Computed values

At the SCAN level, filled skutterudite CeOs₄P₁₂ shows a net magnetic moment of 0.0 μB/atom. According to r2SCANh, NaFeO2 [Pna21] (remark: in its own antiferromagnetic order) has a net magnetic moment of 0.0 μB/atom. Experimentally, NaFeO2 (R-3m) has a saturation moment per atom of 1.25 μB (in a saturating field, pulsed-field magnetization to 25 T).